According to PET-OMat-S (machine-learned potential), AuGaS2 (R-3m) has a formation energy of -0.4 eV atom⁻¹.
Experiment gives unstrained SnSb (B1, Fm-3m) a density of 6.94 g/cm³. At the r²SCAN level, rock-salt SnSb (Fm-3m) (+3% biaxial strain in the (001) plane) shows a mass density of 6.551 g/cm^3, a mean nearest-neighbour (NN) spacing of 3.047 Å, a minimum first-shell distance around Sb of 3.047 Å, a distance from Sb to its farthest first-shell neighbor of 3.163 Å and an out-of-plane strain ε⊥ for the (001) orientation of -0.769 %.
As measured, unstrained LaCuO2 (R-3m) has a volume of 18.10 Å³/atom (diffraction). At the MACE-MPA-0 (machine-learned potential) level, delafossite LaCuO2 (R-3m) (+1.5% biaxial strain in the (0001) plane) shows a mean atomic volume of 19 A^3/atom.
At the PBEsol level, KYHf2O6 (P4/mmm) (remark: doubtful: it includes the strain energy of another functional's geometry) shows a formation energy of -3.2 eV atom⁻¹.
According to LAK, ordered Ba₀.₅Sr₀.₅Zr₀.₅Ti₀.₅O₃ (P4/n) (remark: doubtful: it includes the strain energy of another functional's geometry) has an E − E(I4̄ ordering) of -5.899 meV/atom.
At the GFN1-xTB (tight binding) level, ordered Si₀.₅Ge₀.₅ (Imm2) shows a mean atomic volume of 23 A^3/atom.
According to PET-OMAD-S (machine-learned potential), Ge11Sn (Cm) has a formation energy of 0.0 eV atom⁻¹.
According to PET-OMat-S (machine-learned potential), Fe2NCl (P3m1) has a lowest q = 0 optical phonon frequency ν_opt (minus sign if imaginary) of 117.5 cm⁻¹.
According to GW (G0W0@PBEsol), ordered Ge₀.₃₇₅Si₀.₆₂₅ (Cmm2) (uniaxial ε_[010] = +1.6%, ε⊥ = 0) has a calculated band gap of 0.7 eV.
At the MACE-MPA-0 (machine-learned potential) level, BaPbSn₂S₄ (C2/m) (under biaxial strain of +0.5% in the (010) plane) shows a strain-induced change in total energy of 0.250 meV/atom and a mean in-plane normal stress in the tension-positive convention of 0.284 GPa.
According to PET-OMat-S (machine-learned potential), Co₃O₄ (Fd3̄m) (ε_biax = -4.5% in the (001) plane, all other strains zero) has a strain-induced change in total energy of 52.42 meV/atom and a mean in-plane normal stress in the tension-positive convention of -20.55 GPa.
As measured, TlBr (Pm-3m) has a = 3.97 Å (CsCl type, 298 K) and a density of 7.54 g/cm³. According to PBEsol, B2 TlBr has an a of 3.908 Å, a mass density of 7.910 g/cm^3 and a mean nearest-neighbour (NN) spacing of 3.384 Å.
According to PBE, Sr₂TiNbO₆ (P4/mmm) has an a of 4.007 Å, a lattice constant c of 8.009 Å, a mass density of 5.321 g/cm^3, a mean nearest-neighbour (NN) spacing of 2.149 Å, a minimum first-shell distance around Nb of 2.003 Å and a distance from Nb to its farthest first-shell neighbor of 2.011 Å.
According to MACE-MPA-0 (machine-learned potential), WMoN2 (Imm2) (-2.4% uniaxial strain along [010]) has a strain-induced change in total energy of 15.06 meV/atom and a tension-positive uniaxial stress of -20.12 GPa.
At the PBE level, LaPd3Se4 (Pm-3n) (+0.75% biaxial strain in the (110) plane) shows a mass density of 7.064 g/cm^3, a mean nearest-neighbour (NN) spacing of 2.592 Å, a minimum first-shell distance around Se of 2.521 Å, a distance from Se to its farthest first-shell neighbor of 2.527 Å and an out-of-plane strain ε⊥ for the (110) orientation of -0.867 %.
According to MACE-MPA-0 (machine-learned potential), a sheet of Ta3VSe8 has a formation energy of -0.8 eV atom⁻¹.
Experiment gives Ni6BSi2 (P-62m) a volume of 10.38 Å³/atom (diffraction). At the PBE level, Ni₆BSi₂ (P6̄2m) shows a mean atomic volume of 10 A^3/atom.
Experimentally, unstrained GeO2 (P3121) has a volume of 13.54 Å³/atom (298 K, diffraction). At the PET-OMat-S (machine-learned potential) level, hexagonal GeO₂ (under biaxial strain of +2.4% in the (0001) plane) shows a mean atomic volume of 15 A^3/atom.
According to PET-OMat-S (machine-learned potential), CuPtInPb (F4̄3m) has a lowest q = 0 optical phonon frequency ν_opt (minus sign if imaginary) of 47.84 cm⁻¹.
According to GFN1-xTB (tight binding), CoNiSi₂ (Pmn2₁) (shear strain of +1.12% between the [001] and [010] directions) has a strain-induced change in total energy of 0.494 meV/atom and a shearing stress of 1.088 GPa.
At the MACE-MPA-0 (machine-learned potential) level, AgMg (R-3m) shows a lowest q = 0 optical phonon frequency ν_opt (minus sign if imaginary) of 121.9 cm⁻¹.
At the PBEsol level, ordered InP₀.₂₅As₀.₂₅Sb₀.₅ (Cm) shows a mean atomic volume of 30 A^3/atom.
According to LDA, Ru₂NiSi₆ (Immm) (remark: doubtful: it includes the strain energy of another functional's geometry) has a formation energy of -0.4 eV atom⁻¹.
According to PET-OMAD-S (machine-learned potential), WSiC2 (Pm) (remark: without LO-TO splitting) has a highest phonon wavenumber at q = 0 (without LO–TO splitting) of 874 cm⁻¹.
According to r²SCAN, TiSiC₂ (Cm) (under biaxial strain of -2.4% in the (001) plane) has a hole effective mass (harmonic mean over directions) of 0.908 m_e.
According to HSE06@PBE, HgAl₂SiO₆ (P3̄m1) has a calculated Eg^dir of 1.831 eV.
According to PBE+U, Ca2MnB6O12 (R-3) has a mean atomic volume of 11 A^3/atom.
At the r²SCAN level, AlTaO₄ (Cmc2₁) (under biaxial strain of -1.5% in the (001) plane) (remark: doubtful) shows a hole effective mass (harmonic mean over directions) of 1.374 m_e.
At the PBE level, Nb3TiC2 (Cm) (remark: doubtful) shows a DOS within ~0.2 eV of EF of 0.356 states/eV per atom.
At the PBEsol level, MoZrN2 (P4/mmm) shows a B0 of 306 GPa.
In experiments on CdCl2 (R-3m), the formation enthalpy is -389 kJ/mol (298 K). At the LDA level, CdCl₂ (R3̄m) shows a formation energy of -1.3 eV atom⁻¹.
According to PBE, In2PAs (P-4m2) (+2% uniaxial strain along [001]) has a calculated band gap of 0.0 eV.